compound, symmetry, system, functional, remark, result, experiment
GeTiS2Te2, "P-3m1, #164", -, HSE, -, calculated band gap Eg 0.0 eV, -
ZrPd2Co, P4/mmm, -, SCAN+rVV10, -, N(E) within ~0.2 eV of EF 0.394 states/eV per atom; average Fermi velocity 3.264 10⁵ m/s; spin polarisation in the vicinity of the Fermi level -85.06 %; maximum atom-resolved spin moment 1.266 Bohr magnetons, -
Al2Au2C3, "R3m, #160", -, PET-OMat-S (machine-learned potential), -, lowest optical phonon frequency at Γ (imaginary shown as negative) -64.23 cm⁻¹, -
IrCaO3, "P6322, #182", +1.5% biaxial strain in the (0001) plane, HSE, -, calculated band gap Eg 0.0 eV, "unstrained IrCaO3 (post-perovskite, Cmcm): band gap 0.34 eV (resistivity)"
V2AuAl, I4/mmm, -, vdW-DF3-opt1, -, N(E) within ~0.2 eV of EF 0.733 states/eV per atom, -
PbZn2O3, Immm, -, HSE, -, maximum first-shell bond length around zinc 2.135 Å, -
Zn4CdS2Se3, "Imm2, #44", -, HSE, -, effective mass of electrons 0.15 m₀, -
RhV, "Pmma, #51", on the lattice of TaRh, optB88-vdW, -, N(E) within ~0.4 eV of EF 1.421 states/eV per atom, -
SnFeLaBaO6, "Pc, #7", -, HSE, not the ground state, volume per atom 13 Å³/atom, -
Hg3MgSTe3, R3m, -, SG4, -, elastic tensor component C44 9.95 GPa; ν_VRH 0.372; longitudinal sound velocity vl (polycrystalline) 2.917 km s⁻¹; transverse acoustic velocity vT in polycrystalline form 1.317 km s⁻¹; ΘD (elastic) 139.5 K, -
AlInO3, "R3c, #161", -2% biaxial strain in the (10-10) plane, GGA-PBEsol, -, static k value 14, -
Li3AgI4, Pc, -, r2SCAN+D3(BJ)-ATM, -, orientationally averaged effective hole mass (harmonic average) 1.019 m₀, -